{"compound": "Tl2MnCl5", "space_group": "P4/mmm", "method": "r2SCAN+U", "V/N [Å³/atom]": 29.3}
{"compound": "D019 Ti3Ga", "space_group": "No. 194", "method": "GGA-PBE", "V/N [Å³/atom]": 16.4, "measured": "volume 16.54 Å³/atom (diffraction)"}